Calculated properties

| Crystal | Space group | System | experiment | Method | Volume [Å3/atom] |
|---|---|---|---|---|---|
| Hf1 O6 Si2 | #5 | - | - | PBE+SOC | 16.2 |
| NaCl-type terbium nitride | - | +0.8% strain applied along the [111] axis | unstrained TbN (Fm-3m): volume = 15.01 Å³/atom (diffraction) | PBE | 14.9 |
| B2 ScRu | #221 | biaxial ε∥ = +2%, (111) plane | unstrained ScRu (Pm-3m): volume = 16.43 Å³/atom (diffraction) | PBEsol | 16.2 |
| w-BN | P63mc | - | BN (F-43m): volume = 5.91 Å³/atom (diffraction) | PBE+D3(BJ) | 5.9 |
| TiSe (titanium monoselenide) | #194 | - | volume = 17.06 Å³/atom (diffraction) | MACE-MPA-0 (machine-learned potential) | 17.3 |
| RbNb2O6 | Fd-3m | - | - | LDA | 15.6 |
| ZnGePAs | R3m | -1% biaxial strain in the (0001) plane | - | PBE | 21.9 |
| SrTe2 | I4/mcm | - | - | WC | 33.8 |
| stannite CZTSe | - | - | volume = 22.93 Å³/atom (diffraction) | PBE | 24.0 |
| Bi2PbHfO6 | Pmm2 | - | - | SCAN | 17.0 |
| Bi1 Sb1 Se3 | #62 | - | - | PET-OMat-S+D3(BJ) (machine-learned potential) | 26.8 |
| N8 Si3 Zr3 | #174 | - | - | PET-OMAD-S (machine-learned potential) | 13.5 |